Simulation summary

| crystal | space group | case | measured | method | remark | atomic volume [Å³ per atom] |
|---|---|---|---|---|---|---|
| L12 Pt3Pd | - | - | - | r2SCAN+SOC | - | 15.2 |
| manganese zinc selenide MnZnSe2 | P-4m2, #115 | - | - | r2SCAN+rVV10 | not the ground state | 23.1 |
| Ga3In2As4Sb | Cm, #8 | - | - | LDA | - | 25.4 |
| barium indium oxide BaIn2O4 | I4_1/amd, #141 | - | BaIn2O4 (P21/c): volume = 14.68 Å³/atom (diffraction) | r2SCAN+D3(BJ)-ATM | - | 16.0 |
| Zn5S3Te2 | C2 | +1.5% uniaxial strain along [010] | - | r2SCAN | - | 22.9 |
| Cu3Au-type ZnPt3 | - | - | volume = 14.75 Å³/atom (diffraction) | r2SCAN | - | 14.8 |
| fluorite-type PtGa2 | - | ε_[001] = +2%, uniaxial | unstrained PtGa2 (Fm-3m): volume = 17.21 Å³/atom (diffraction) | SevenNet-0 (machine-learned potential) | - | 18.0 |
| ZrNiCuSi2 | I-4m2 | -2.4% uniaxial strain along [100] | - | r2SCAN | - | 13.7 |